Simulation summary

formula, space group, system, theory, remark, result, experimental value
BeCdSe₃Zn, "P3m1, no. 156", -, MACE-MPA-0 (machine-learned potential), -, ΔEf -0.63 eV atom⁻¹, -
GeHf₂O₈Si, "Pm, no. 6", -, SCAN, doubtful: it includes the strain energy of another functional's geometry, ΔEf -3.03 eV atom⁻¹, -
samarium(III) telluride, "Pnma, no. 62", -, DFT (LDA), -, lattice parameter along the a axis 12.00 angstrom; lattice constant b 4.356 angstrom; unit-cell edge length c 11.38 angstrom; mass density 7.628 g/cm³; mean nearest-neighbour distance 3.099 angstrom, density 7.31 g/cm³ (orthorhombic)
AgCo₂Pd, "P6̄m2, no. 187", [11̄00] axis strained uniaxially by +1.6%, DFT-PBE, -, lattice parameter along the a axis 2.729 angstrom; unit-cell edge length c 26.44 angstrom; mass density 9.816 g/cm³; mean nearest-neighbour distance 2.651 angstrom; shortest bond length from Pd to its first coordination sphere 2.623 angstrom; maximum first-shell bond length around palladium 2.729 angstrom, -
alpha-PbO2-type germanium dioxide, -, -, DFT-PBEsol, -, static k value 14.1, "GeO2 (phase not stated): static permittivity 7.44 (in the basal plane, 298 K, infrared)"
MoS₂Se₂W, "P6̄m2, no. 187", (0001) in-plane biaxial strain of -1.5%, DFT-r2SCAN, -, computed minimum vertical band gap 1.501 eV, "MoS2Se2W (alloy, P63/mmc): optical gap 1.74 eV (nanostructure, UV-Vis absorbance)"
B₅GaP₆, "P31m, no. 157", -, PET-OMat-S (machine-learned potential), -, min. optical phonon freq. at Γ (imag. as negative) 150.3 cm-1, -
CTaTi, "P3m1, no. 156", keeping the TiMoC lattice, DFT-PBEsol, -, electronic DOS in a window of about ±0.2 eV centered on the Fermi energy 0.843 states/eV per atom; mean Fermi speed 2.990 10⁵ m/s, -
AlHf₂O₈V, "I4̄, no. 82", -, RPBE, doubtful: it includes the strain energy of another functional's geometry, ΔEf -2.84 eV atom⁻¹, -
Mg₃SeTe₂, "Imm2, no. 44", [100] axis strained uniaxially by +1.5%, GLLB-SC, -, computed E_gap 4.28 eV, -
wurtzite cadmium telluride, "P6₃mc, no. 186", -, DFT-r2SCAN, -, computed minimum vertical band gap 1.211 eV, "CdTe (P63mc): band gap 1.47 eV (film, UV-Vis absorption)"
rutile chromium dioxide, "P4₂/mnm, no. 136", -, DFT-PBEsol, not the ground state, mass density 5.005 g/cm³; mean nearest-neighbour distance 1.880 angstrom; lattice parameter along the a axis 4.416 angstrom; unit-cell edge length c 2.858 angstrom; Cr-site bond length averaged over the 6 nearest neighbours 1.887 angstrom, "density 4.89 g/cm³ (rutile, X-ray density), a = 4.419, c = 2.915 Å (rutile)"